Simulation summary

Crystal	Space group	Case	Method	Volume per atom [Å³ per atom]	measured
rhombohedral RbLaS2	R-3m	-1% biaxial strain in the (0001) plane	PET-OMat-S (machine-learned potential)	30.7	unstrained RbLaS2 (R-3m): volume = 30.54 Å³/atom (293 K, diffraction)
orthorhombic GaAl2N3	Immm	-1% biaxial strain in the (001) plane	SevenNet-l3i5+D3(BJ) (machine-learned potential)	8.5	-
monoclinic Ga4AlAs5	Cm	-2% uniaxial strain along [010]	DFT (PBE)	23.6	-
K2Pb2Si2O7	P-3	-	DFT (PBE)	17.2	-
orthorhombic CoFePt2Ni4	Pmmm	-1.6% biaxial strain in the (001) plane	DFT-LDA	11.3	-
orthorhombic Fe7Co	Immm	-	DFT (PBEsol)	10.9	-
iron triantimonide skutterudite	-	-2.4% uniaxial strain along [111]	MACE-MPA-0 (machine-learned potential)	23.6	-
hexagonal Ru2C3	P6_3/mmc	-	MACE-MPA-0 (machine-learned potential)	9.3	-
D022-TiGa3	-	-	DFT (PBEsol)	15.4	volume = 15.67 Å³/atom (diffraction)
rock-salt titanium carbide	-	-	DFT (PBE)	10.2	volume = 10.13 Å³/atom (diffraction)
rock-salt vanadium nitride	-	-	SevenNet-l3i5 (machine-learned potential)	8.8	volume = 8.77 Å³/atom (diffraction)
monoclinic IrRh2Al3	C2/m	-3.6% biaxial strain in the (001) plane	PET-OMat-S (machine-learned potential)	13.0	-
trigonal Ta2NbCrN4	P3m1	-1.5% biaxial strain in the (11-20) plane	DFT (PBE)	12.3	-
InBPAs	P-4m2	-	DFT (PBE)	19.4	-
orthorhombic Al3GaN2As2	Fmm2	-	PET-OMAD-S (machine-learned potential)	15.9	-
orthorhombic LiAgCu	Imma	-	LAK	17.6	-